Within r2SCAN, HfWN$_{2}$ (P-6) is found to have a ΔE$_{f}$ of -1.2 eV atom⁻¹.
Within r2SCAN, an atomically thin sheet of ZrSnSe$_{4}$ is found to have a ΔE$_{f}$ of -0.9 eV atom⁻¹.
GeBiInSe$_{4}$ (I-4m2) was studied in PBE (remark: doubtful: it includes the strain energy of another functional's geometry), where its ΔE$_{f}$ equals -0.2 eV atom⁻¹.
Within PBE, In$_{4}$P$_{2}$AsSb (Pmm2) is found to have a ΔE$_{f}$ of -0.2 eV atom⁻¹.
Within PBEsol, Pd$_{2}$ZnBi (Fm-3m) is found to have a ΔE$_{f}$ of -0.3 eV atom⁻¹.
Sc2Si3N4O3 (P-421m) was studied in MACE-MPA-0 (machine-learned potential), where its ΔE$_{f}$ equals -2.0 eV atom⁻¹.
cadmium metastannate (CdSnO$_{3}$) (C2/m) was studied in PBE, where its ΔE$_{f}$ equals -1.4 eV atom⁻¹.
Within PBE, Dy$_{4}$Ni$_{9}$Ge$_{2}$Si$_{3}$ (R-3m) is found to have a ΔE$_{f}$ of -0.6 eV atom⁻¹.
Within PBE, CdHfO3 (Pm-3m) (remark: doubtful: it includes the strain energy of another functional's geometry) is found to have a ΔE$_{f}$ of -2.2 eV atom⁻¹.
Within LDA, CaTiB$_{4}$C$_{4}$ (P4/m) (remark: doubtful: it includes the strain energy of another functional's geometry) is found to have a ΔE$_{f}$ of -0.3 eV atom⁻¹.
Within PBEsol, ZrTiNi2 (Pm) is found to have a ΔE$_{f}$ of -0.4 eV atom⁻¹.
Within PBEsol, B20 rhodium germanide (P2$_{1}$3) is found to have a ΔE$_{f}$ of -0.6 eV atom⁻¹. In experiments on RhGe (Pnma), the formation enthalpy is -113.8 kJ/mol (direct synthesis calorimetry).
Within PBE, Na$_{4}$Sb$_{3}$Br$_{3}$ (Cm) is found to have a ΔE$_{f}$ of -0.9 eV atom⁻¹.
η-Cu$_{2}$In (P6$_{3}$/mmc) was studied in PBE, where its ΔE$_{f}$ equals 0.1 eV atom⁻¹. Measurements on it find a formation enthalpy of -24 kJ/mol (η).
YScInN3 (P-3m1) (P-3m1 order with 33% unlike pairs) was studied in PET-OMat-S (machine-learned potential), where its ΔE$_{f}$ equals -1.1 eV atom⁻¹.
Within PBEsol, SrCa (R-3m) is found to have a ΔE$_{f}$ of 0.0 eV atom⁻¹.
Sn$_{3}$SiO$_{8}$ (R-3) was studied in r2SCAN (remark: doubtful: it includes the strain energy of another functional's geometry), where its ΔE$_{f}$ equals -2.0 eV atom⁻¹.
HfZr$_{3}$N$_{4}$ (R-3m) was studied in PET-MAD-S 1.6 (machine-learned potential), where its ΔE$_{f}$ equals -2.0 eV atom⁻¹.
Within PBE+U, CaNi$_{2}$O$_{3}$ (Immm) is found to have a ΔE$_{f}$ of -1.9 eV atom⁻¹.
Within PBE+D3(BJ)+SOC, MoReS$_{2}$Se$_{2}$ (P-6m2) is found to have a ΔE$_{f}$ of -0.5 eV atom⁻¹.
DyY2O4Cl (P4/mmm) was studied in PBE, where its ΔE$_{f}$ equals -3.2 eV atom⁻¹.
Within r²SCAN+rVV10, Cu$_{4}$AlSi (P-6m2) (remark: doubtful: it includes the strain energy of another functional's geometry) is found to have a ΔE$_{f}$ of 0.0 eV atom⁻¹.
HfTiNb$_{2}$N$_{4}$ (P2/m) was studied in r²SCAN+rVV10 (remark: doubtful: it includes the strain energy of another functional's geometry), where its ΔE$_{f}$ equals -1.6 eV atom⁻¹.
Ta$_{3}$AlC$_{2}$ (P6$_{3}$/mmc) was studied in PBE (remark: doubtful: it includes the strain energy of another functional's geometry), where its ΔE$_{f}$ equals -0.6 eV atom⁻¹.